Calculated properties

Formula  Space group  Case  experiment  Method  Remark  Result
Ca4GeTe2S3  C2  -  -  TASK  doubtful  electron effective mass m* 0.53 m₀
SnGeSe2  P21/m  sheet, 2 layers  -  HISS  -  calculated band gap 1.72 eV
AuAsTe  Pca21  neutral Au_As center, 24-atom supercell, elemental reference states  -  HSE06+D3(BJ)  doubtful: it includes the strain energy of another functional's geometry  defect formation energy 1.49 eV
Sr2Cu  I4/mcm  -  -  r2SCAN+D4+SOC  doubtful: it includes the strain energy of another functional's geometry  enthalpy of formation 0.11 eV per atom
In2TeSe  Cm  nanosheet, 4 monolayers  -  r2SCAN+D3(BJ)  doubtful  electron affinity 4.26 eV
SrSn2Te3  Pmc21  -  -  r²SCAN  -  enthalpy of formation -0.78 eV per atom
ZnGeO3  Pnma  Cu substituting for Zn, 1 in 8  -  r²SCAN  -  calculated width of the largest electronic gap close to EF 1.189 eV; calculated HOMO-LUMO gap 1.189 eV
cubic double perovskite strontium aluminum tantalate  -  Zn_Ta center, 1 out of 4  -  LDA  doubtful: the moment doesn't fit the electron count, so bands are partly filled on this k-mesh  calculated width of the largest electronic gap close to EF 3.540 eV; calculated HOMO-LUMO gap 0.000 eV
pyrite-type GeN2  Pa-3  As substituting for N, 1 in 16  -  LDA  doubtful: it includes the strain energy of another functional's geometry  ΔE_sub 4.90 eV
CrGaSe3  P21/m  nanosheet, 2 monolayers  -  rVV10  -  electron affinity 4.98 eV
Ag10Au2AlSn3  Pmm2  small pair separation  -  HSE06  doubtful: it includes the strain energy of another functional's geometry  energy change ΔE on forming the pair from isolated defects 0.110 eV
RuRh4Al5 (101)  P4/mmm  11.7 Å thick film  -  r²SCAN  -  density of states within about 0.2 eV of the Fermi energy 0.378 states/eV per atom
TaV5W6 (001)  Immm  13.0 Å thick film  -  r²SCAN  -  calculated band gap 0.00 eV
Rb2Cs2Au8As3P  C222  -  -  PBEsol  -  atomic volume 32.8 Å^3/atom
InBP2  P3m1  -  -  PBEsol  -  density of states within about 0.4 eV of the Fermi energy 0.155 states/eV per atom
aluminium niobate (AlNbO4)  C2/c  -  -  PBEsol  -  bulk modulus 232 GPa
LaPdAl11  C2/m  Cu_Pd center, 1 out of 4  -  HSE06  doubtful: it includes the strain energy of another functional's geometry  ΔE_sub 1.93 eV
H2HgNCl  Pmma  neutral N vacancy, 40-atom cell  -  rVV10  -  net spin magnetic moment per cell 1 μ_B; highest spin moment of any atom 0.116 μ_B
MnIn2SnO6  R-3  neutral F interstitial, 30-atom cell  -  PBEsol  not the ground state  density of states within about 0.4 eV of the Fermi energy 0.130 states/eV per atom; degree of spin polarisation around EF 91.15 %; net spin magnetic moment per cell 13.92 μ_B; highest spin moment of any atom 4.186 μ_B
SnGeSi5C3  Cm  -  -  GFN1-xTB (tight binding)  -  atomic volume 15.7 Å^3/atom
AuSbTe  C2/m  -  -  PET-OMat-S (machine-learned potential)  -  Voigt–Reuss–Hill shear modulus 14.44 GPa; isotropic Young's modulus in the Voigt–Reuss–Hill (VRH) scheme 35.43 GPa; ν_VRH 0.227; longitudinal sound velocity vl (polycrystalline) 2.181 km/s; transverse wave speed cT in a polycrystalline solid 1.296 km/s; Debye temperature from elastic constants 139.5 K
Al2VO5 (001)  Cmcm  4.8 Å thick film  -  r²SCAN  -  highest spin moment of any atom 0.773 μ_B
Hf2ZrC3  P-3m1  neutral V_C center (site 3 of 4), 36-atom host supercell  -  r²SCAN  -  density of states within about 0.4 eV of the Fermi energy 0.126 states/eV per atom
Pb6SnSe4Te3  Cm  neutral V_Te center (site 3 of 3), 42-atom supercell, elemental reference states  -  PBEsol  -  defect formation energy 2.06 eV
MgCdZnS3  Cm  Ga_Cd center, x_Ga = 16.7%  -  r²SCAN  doubtful: the moment doesn't fit the electron count, so bands are partly filled on this k-mesh  net spin magnetic moment per cell 0.889 μ_B; highest spin moment of any atom 0.241 μ_B
TaWO4  Cm  -  -  rVV10  -  atomic volume 12.2 Å^3/atom
zinc-blende BP  F-43m  Cd substituting for B, 1 in 27  -  PBEsol  doubtful  net spin magnetic moment per cell 0.403 μ_B; highest spin moment of any atom 0.018 μ_B
Ba3FeO4  R-3c  neutral Ar_i center, 32-atom supercell, elemental reference states  -  HSE06  -  defect formation energy 3.67 eV
NaGaAs (001)  C2/m  21.3 Å thick film  -  LAK  -  ionization energy 2.98 eV
rhombohedral indium(III) oxide  -  Cu_In center, 1 out of 12  undoped In2O3 (rhombohedral (corundum-type), from the matched diffraction card and hexagonal indexing, R-3c): optical gap 3.08 eV (powder, UV-visible absorption)  TASK  -  calculated width of the largest electronic gap close to EF 1.232 eV; calculated HOMO-LUMO gap 1.232 eV
Sb4SeTe5  Cm  S substituting for Te (site 3 of 5), 1 in 15  -  rVV10  -  lattice parameter a 7.503 Å; cell length b 4.330 Å; c-axis lattice parameter 20.25 Å; avg. dopant–NN distance (6 neighbors) 3.113 Å; change in average atomic volume -1.408 %
Nb4InGaB2  P-6m2  Cd substituting for In, 1 in 4  -  PBEsol  -  ΔE_sub 0.71 eV